DFT results

## AsKZn in P6$_3$/mmc
r2SCAN+rVV10 results
compression modulus: 38 GPa

## Co$_{32}$Fe$_{13}$Li$_3$P$_2$Sn$_{14}$ in P$\bar{4}$m2
r2SCAN meta-GGA results
compression modulus: 174 GPa

## CrMg$_4$O$_{16}$RhV$_6$ in R$\bar{3}$m
r2SCAN meta-GGA results
compression modulus: 178 GPa

## CoGa5O9 in C2/m
r2SCAN meta-GGA results
compression modulus: 186 GPa

## holmium titanate pyrochlore
r2SCAN meta-GGA results
compression modulus: 210 GPa
measured: bulk modulus 193.5 GPa (single crystal, resonant ultrasound spectroscopy)

## EuGe$_{16}$Te$_{31}$ in P1
r2SCAN+rVV10 results
compression modulus: 16 GPa

## Zr2Pb in P63/mmc
r2SCAN meta-GGA results
compression modulus: 106 GPa

## B$_6$Sc$_3$Si in Imma
r2SCAN meta-GGA results
compression modulus: 177 GPa

## GaAl7O12 in R-3
r2SCAN meta-GGA results
compression modulus: 254 GPa

## Ba3C11O2 in C2/m
r2SCAN meta-GGA results
compression modulus: 82 GPa

## CsIn$_2$SbTe$_2$ in P$\bar{4}$m2
r2SCAN+rVV10 results
compression modulus: 28 GPa

## BHf$_2$P in P6$_3$/mmc
r2SCAN meta-GGA results
compression modulus: 160 GPa

## GaGe$_2$Hf$_2$Zn in Immm
r2SCAN meta-GGA results
compression modulus: 114 GPa

## Sb7P in R3m
r2SCAN+D4 results
compression modulus: 38 GPa

## Ba5Pt2Ga2O5 in P4/mmm
r2SCAN meta-GGA results
compression modulus: 86 GPa

## Al$_3$Ge$_2$K$_6$LiO$_{12}$ in P1
r2SCAN meta-GGA results
compression modulus: 64 GPa

## C$_{16}$Hf$_{15}$Mo in Im$\bar{3}$m
r2SCAN meta-GGA results
compression modulus: 252 GPa

## CdGa$_4$O$_7$ in C2/c
r2SCAN meta-GGA results
compression modulus: 126 GPa

## BFe$_4$Ga$_2$ in I4/mcm
r2SCAN meta-GGA results
compression modulus: 113 GPa

## Nb2Ni3Pd3 in P21/m
r2SCAN meta-GGA results
compression modulus: 221 GPa

## AlAuZn in F$\bar{4}$3m
r2SCAN meta-GGA results
compression modulus: 106 GPa

## Ba$_2$Ca$_{13}$In$_3$Pt$_6$ in C2/m
DFT (PBEsol) results
compression modulus: 39 GPa

## AsCu$_3$Te$_4$ in I$\bar{4}$2m
r2SCAN meta-GGA results
compression modulus: 57 GPa

## Ge$_9$O$_{17}$ in P2$_1$
r2SCAN meta-GGA results
compression modulus: 194 GPa